Calculated properties

L10 FePd [P4/mmm], at 7.5 GPa by GGA-PBE => volume 13.4 Å³/atom
Ti2InN MAX phase, pressurized to 6 GPa by GGA-PBEsol => volume 13.5 Å³/atom
TlI [Cmcm] by r2SCAN+rVV10 => volume 38.5 Å³/atom [observed: volume = 38.86 Å³/atom (diffraction)]
CsMnCl3 [R-3m] by GGA-PBEsol (remark: not the ground state) => volume 26.9 Å³/atom [observed: volume = 27.94 Å³/atom (diffraction)]